{"compound": "ZnFe2O4", "space_group": "R-3", "method": "DFT-HSE06", "net moment [μB/atom]": 0.0}
{"compound": "GdCo3B2", "space_group": "P6/mmm", "method": "DFT-r2SCAN", "remark": "the magnetic order is undecided", "net moment [μB/atom]": 0.0, "experiment": "saturation moment per atom 1.15 μB (magnetization)"}
{"compound": "MgWN2", "space_group": "R-3m", "method": "r2SCAN+rVV10", "net moment [μB/atom]": 0.0}
{"compound": "BaSrMn2O5", "space_group": "Pbam", "method": "r2SCAN+U", "net moment [μB/atom]": 0.0}
{"compound": "Ag2In2TeS3", "space_group": "C2", "method": "HSE06+D3", "net moment [μB/atom]": 0.0}
{"compound": "Ba5Hf4TaN10", "space_group": "P4/n", "method": "DFT-r2SCAN", "net moment [μB/atom]": 0.0}
{"compound": "DyRuBeB", "space_group": "P212121", "method": "DFT-r2SCAN", "remark": "4f moments left out", "net moment [μB/atom]": 0.0}
{"compound": "Be4ThN4", "space_group": "I4/mcm", "method": "SCAN", "net moment [μB/atom]": 0.0}
{"compound": "Li3Ba3Sm2ScO9", "space_group": "Pnma", "method": "r2SCAN+rVV10", "remark": "4f moments left out", "net moment [μB/atom]": 0.0}
{"compound": "AlRhO3", "space_group": "P6_3/mmc", "method": "DFT-r2SCAN", "net moment [μB/atom]": 0.0}
{"compound": "Na3AlTe3", "space_group": "Pnma", "method": "r2SCAN+rVV10", "net moment [μB/atom]": 0.0}
{"compound": "YZn3", "space_group": "Pnma", "method": "DFT-r2SCAN", "net moment [μB/atom]": 0.0}
{"compound": "wolframite InTaO4", "space_group": "P2/c", "method": "DFT-HSE06", "net moment [μB/atom]": 0.0}
{"compound": "VRu8Si7", "space_group": "Pm-3m", "method": "DFT-r2SCAN", "net moment [μB/atom]": 0.0}
{"compound": "MgSn5Si4Te12", "space_group": "P312", "method": "r2SCAN+rVV10", "net moment [μB/atom]": 0.0}
{"compound": "GdAu15Se16", "space_group": "P2/m", "method": "r2SCAN+rVV10", "remark": "the magnetic order is undecided", "net moment [μB/atom]": 0.2}
{"compound": "KGd3O2NI3", "space_group": "Fmmm", "method": "r2SCAN+rVV10", "net moment [μB/atom]": 0.0}
{"compound": "Ba12Zn11PdZr2S28", "space_group": "Fmm2", "method": "HSEsol", "net moment [μB/atom]": 0.0}
{"compound": "Ca2Ag17", "space_group": "R-3m", "method": "DFT-r2SCAN", "net moment [μB/atom]": 0.0}
{"compound": "LiBiO3", "space_group": "Pccn", "method": "DFT-r2SCAN", "net moment [μB/atom]": 0.0}
{"compound": "LaMnTi2O6", "space_group": "Pmc2_1", "method": "DFT-r2SCAN", "net moment [μB/atom]": 0.4}
{"compound": "TiVO4F·H2O", "space_group": "P1", "method": "r2SCAN+D4", "net moment [μB/atom]": 0.0}
{"compound": "SrBeF4", "space_group": "I4_1/a", "method": "DFT-r2SCAN", "net moment [μB/atom]": 0.0}
{"compound": "VS2", "space_group": "P31m", "method": "r2SCAN+rVV10", "remark": "the magnetic order is undecided", "net moment [μB/atom]": 0.3}